Q: What does GGA-PBEsol give for rhombohedral PtCoCu₂ (R3m)?
A: The energy of formation is 0.0 eV per atom.

Q: What does GGA-PBE give for orthorhombic Cs₂TaNbO₆ (Pmm2) (remark: doubtful)?
A: The mean electron mass is 0.53 electron masses.

Q: What does LDA give for CdZnO2 (P3m1) (-3% uniaxial strain along [0001], other dimensions held)?
A: The computed band gap is 0.0 eV.

Q: What does GGA-PBEsol give for monoclinic Hf₃SiO₈ (P2/m) (at p = 3 GPa)?
A: The computed band gap is 2.9 eV.

Q: What does MACE-MPA-0 (machine-learned potential) give for hexagonal EuIn₂As₂ (P6₃/mmc)?
A: The volume is 29 Å³ per atom.
In experiments on it, the volume is 27.42 Å³/atom (90 K, diffraction).

Task: estimate the PW91 result for hexagonal PVSe₄ (P6̄m2).
Answer: density of states within about 0.2 eV of the Fermi level 0.316 states/eV per atom, spin polarisation near the Fermi level -12.37 % and largest spin moment on one atom 0.851 μB

Task: estimate the WC result for orthorhombic LaScO3 (Pnma).
Answer: computed band gap 3.9 eV
In the lab, it shows a band gap of 6.0 eV (onset of optical conductivity).

Q: What does GGA-PBE give for tetragonal Mn₃SnN (P4̄m2)?
A: The net moment is 0.0 μB per atom.
In experiments on Mn3SnN (perovskite, Pm-3m), the saturation moment per atom is 0.396 μB (ferromagnetic, per Mn atom).

Q: What does GGA-PBEsol give for ScTaO4 (Cmmm) (-1.6% biaxial strain in the (001) plane)?
A: The lattice constant a is 6.553 Å, the lattice constant b is 6.742 Å, the lattice constant c is 3.143 Å, the density is 6.933 g/cm³, the mean distance to the nearest neighbour is 1.986 Å and the shortest distance from Sc to its first shell of neighbours is 2.064 Å.

Q: What does GGA-PBE give for TiNb (R-3m) (at 2.5 GPa)?
A: The volume is 18 Å³ per atom.

Q: What does PET-OMat-S (machine-learned potential) give for InGaAlN3 (P3m1) (+0.75% biaxial strain in the (11-20) plane)?
A: The energy relative to the unstrained cell is 1.568 meV/atom and the mean in-plane stress, positive in tension is 3.203 GPa.

Q: What does PBE+D3(BJ) give for CuInI3Br (Cm) (remark: doubtful: the gap is so narrow that the bands may be inverted)?
A: The mean electron mass is 0.68 electron masses.

Task: estimate the LDA result for monoclinic SnGeSb₄Te₈ (C2/m) (ε_biax = -0.8% in the (100) plane).
Answer: density of states within about 0.4 eV of the Fermi level 0.430 states/eV per atom

Q: What does r²SCAN give for rhombohedral BAlP₂ (R3m) (remark: doubtful: it includes the strain energy of another functional's geometry)?
A: The energy of formation is -0.3 eV per atom.

Task: estimate the PET-MAD-S 1.6 (machine-learned potential) result for Nb2Ta3C5 (C2/m).
Answer: volume 11 Å³ per atom

Q: What does GGA-PBE give for γ-CuBr (F4̄3m) (+2% biaxial strain in (111), no Poisson relaxation)?
A: The mean distance to the nearest neighbour is 2.509 Å, the shortest distance from Cu to its first shell of neighbours is 2.509 Å and the longest distance from Cu to its first shell of neighbours is 2.511 Å.

Task: estimate the HSE06 result for trigonal AlPO₄ (P3₁21) (at p = 15 GPa).
Answer: computed band gap 8.3 eV
In experiments on AlPO4 (phase not stated) at ambient pressure, the optical gap is 8.1 eV.

Q: What does GGA-PBE give for monoclinic CdInS₂Cl (P2/m)?
A: The hole mass (harmonic mean over directions) is 0.928 m_e.

Task: estimate the GGA-PBEsol result for orthorhombic CoNiSi₂ (Pmn2₁) (ε_biax = -0.5% in the (100) plane).
Answer: computed band gap 0.0 eV

Task: estimate the MACE-MPA-0 (machine-learned potential) result for tetragonal Co₂FeZn (P4/mmm).
Answer: volume 12 Å³ per atom

Q: What does HSE06 give for rhombohedral ordered Mg₀.₄Zn₀.₆Se (R3m)?
A: The computed smallest direct gap is 2.539 eV.

Q: What does PET-OMat-S (machine-learned potential) give for alpha-Hf?
A: The volume is 22 Å³ per atom.
Measurements on it find a volume of 22.38 Å³/atom (diffraction).

Q: What does SevenNet-0 (machine-learned potential) give for Ru6BSi2 (P-62m)?
A: The energy of formation is -0.3 eV per atom.

Task: estimate the revPBE result for thortveitite-type In₂Ge₂O₇ (at p = 3 GPa).
Answer: hole mass (harmonic mean over directions) 1.327 m_e